First-principles data

We ran PBEsol on MgSnN2 (magnesium tin nitride) in I-42d and found that its volume is 13.9 Å³ per atom.
When BrCdCl2Cs in P4/mmm is calculated with PBEsol, the volume is 29.7 Å³ per atom.
When CaIn4NaNi4 in P-1 is calculated with HISS, the volume is 19.8 Å³ per atom.
When Sr3GeO in Pnma is calculated with r2SCAN, the volume is 25.8 Å³ per atom. Experimentally, Sr3GeO (Pnma) has a volume of 25.73 Å³/atom (diffraction).
When AgGaS2 (silver gallium sulfide) in Pmn21 is calculated with r2SCAN, the volume is 21.8 Å³ per atom. When AgGaS2 (I-42d) is measured, the volume is 21.15 Å³/atom (diffraction).
When Br6InRh in C2 is calculated with rev-vdW-DF2, the volume is 29.0 Å³ per atom.
When Ag3Au2Pd2 in C2/m is calculated with EAM (force field), the volume is 16.2 Å³ per atom.
When Mg2AsSb3 in Cmc21 is calculated with r2SCAN, the volume is 32.5 Å³ per atom.
When CCsN5O2 in Cc is calculated with HSE06, the volume is 17.8 Å³ per atom.
We ran HSE06 on Al5As2P2Sb in R3m and found that its volume is 23.1 Å³ per atom.
We ran PBEsol on AgNi4PdSn8 in C2/m and found that its volume is 19.1 Å³ per atom.
When ScCrO4 in I41/amd is calculated with r2SCAN, the volume is 11.6 Å³ per atom.
We ran PET-OMat-S (machine-learned potential) on CuNb5 in P4/mmm and found that its volume is 17.3 Å³ per atom.
We ran PBEsol on MgSeTe7Zn7 in Pmm2 and found that its volume is 27.8 Å³ per atom.
We ran PBEsol on Sc3AsSeS in Imm2 and found that its volume is 18.8 Å³ per atom.
When AlHf4N2Zn in P-6m2 is calculated with PET-OMat-S (machine-learned potential), the volume is 15.8 Å³ per atom.
We ran r2SCAN on Cu2Sr2Zn in Immm and found that its volume is 24.7 Å³ per atom.
We ran PBEsol on Zr2C (dizirconium carbide) in R-3m and found that its volume is 16.8 Å³ per atom.
We ran PBEsol on Au2Cu in P-62m and found that its volume is 15.2 Å³ per atom.
We ran PBEsol on C2Ge5Si8Sn in Fmm2 and found that its volume is 18.7 Å³ per atom.
When Fe3N2 in Pnma is calculated with r2SCAN, the volume is 9.0 Å³ per atom.
We ran N12 on C3W2 in Imm2 and found that its volume is 11.4 Å³ per atom.
We ran PBEsol on Ti2TaVN2 in P4mm and found that its volume is 11.6 Å³ per atom.
We ran r2SCAN on copper molybdate-III (remark: not the ground state) and found that its volume is 11.1 Å³ per atom. When it is measured, the volume is 11.13 Å³/atom (diffraction).
We ran PBEsol on Ba4HfRu3O12 in R-3m and found that its volume is 13.6 Å³ per atom.
When BeMnTe2 in Cm is calculated with LC-ωPBE (remark: not the ground state), the volume is 26.3 Å³ per atom.
When GaMoO4F in P4/nmm is calculated with LDA, the volume is 12.8 Å³ per atom.
When MgRh2Ta in P4/mmm is calculated with MACE-MPA-0 (machine-learned potential), the volume is 16.0 Å³ per atom.
We ran PBEsol on Ga6InP4Sb3 in Cm and found that its volume is 24.1 Å³ per atom.
We ran r2SCAN+rVV10 on Pb3Se4 in C2/m and found that its volume is 29.6 Å³ per atom.
When ZrMoGe in Pnma is calculated with r2SCAN+rVV10, the volume is 17.3 Å³ per atom.
We ran HSE06 on AsGa7N3Sb3 in P1 and found that its volume is 18.9 Å³ per atom.